First-principles data

At the DFT (r2SCAN) level, Nb2Bi2PbO9 [I4/mmm, no. 139] shows a volume of 13.5 A^3/atom. Measurements on it find a volume of 13.78 Å³/atom (diffraction).
According to PBEsol's harmonic phonons, Ga2CaSiO6 [C2, no. 5] has a zero-point renormalization of the band gap at fixed lattice parameters of -562 meV and a phonon-induced band gap shift at 300 K excluding thermal expansion of -732 meV.
At the hybrid DFT (HSE06) level, PtCs2 [P63/mmc, no. 194] shows a calculated E_g^dir of 2.59 eV and a calculated band gap including spin-orbit coupling of 2.18 eV.
According to hybrid DFT (HSE06), PtK2P2 [Cmcm, no. 63] has a calculated band gap of 1.31 eV.
At the DFT (PBEsol) level, Rh2BaB2 [I4/mmm, no. 139] shows a ΔH_f of -0.50 eV atom⁻¹.
According to r2SCAN+rVV10, stumpflite (PtSb) has a volume of 20.6 A^3/atom. When PtSb (P63/mmc) is measured, the volume is 20.10 Å³/atom (diffraction).
According to r2SCAN+U, MnLiO2 [I41/amd, no. 141] has a maximum local magnetic moment of 3.45 μB, a μ_0M of 0.00 T, a magnitude of the spin polarization at the Fermi level of 0.0 % and an E(lowest non-FM order) − E(FM) of -10 meV per magnetic atom. In the lab, MnLiO2 (Pmmn) shows an ordered moment of 3.69 μB (for Mn, at 11 K, by neutron diffraction, on a powder).
According to r2SCAN+rVV10, Pb2KSbTe4 [P63/mmc, no. 194] has a mass density of 6.43 g/cm³, an energy relative to the most stable decomposition products of 5 meV/atom and an E_coh of 3.04 eV atom⁻¹.
According to r2SCAN+rVV10, CsSi4Se10H3 [P-1, no. 2] has a volume of 26.1 A^3/atom.
According to DD-RSH-CAM with spin-orbit coupling, Na2CsBP2 [I4/mmm, no. 139] has a calculated band gap of 3.43 eV.
According to r2SCAN+rVV10, Ba2TcO4CN [Cm, no. 8] has a ΔH_f of -1.90 eV atom⁻¹.
At the an independent-particle absorption spectrum (r2SCAN+rVV10, shifted to G0W0's gap) level, SnIn2MgP4 [I-4, no. 82] (gap: G0W0, wavelength: 589, thickness: 500) shows a calculated absorption onset relative to the band gap of 0.05 eV and a spread of the absorption onset energy E_onset between polarisations of 0.06 eV.